Simulation summary

compound, symmetry, lab value, theory, formation energy [eV per atom]
EuAg4Sb2, "R-3m, #166", -, DFT (r2SCAN), -0.37
CaPt2CdH, "P4/mmm, #123", -, DFT (PBE), -0.59
Li2BeSbH, "R3m, #160", -, hybrid DFT (HSE06), -0.37
K2S3, "Cmc21, #36", "formation enthalpy -467 kJ/mol (at 298 K, from a table of recommended values)", DFT (r2SCAN), -0.96
Th2CSb, "R-3m, #166", -, vdW-DF3-opt2, -0.61
LiMg2Pt2, Immm, -, DFT (PBEsol), -0.65
RbHf2AsS3, "Cm, #8", -, r2SCAN+rVV10, -1.57
TaOCl3, "P42/mnm, #136", TaOCl3 (phase not stated): formation enthalpy -1.85 eV/atom (298 K), DFT (r2SCAN), -2.04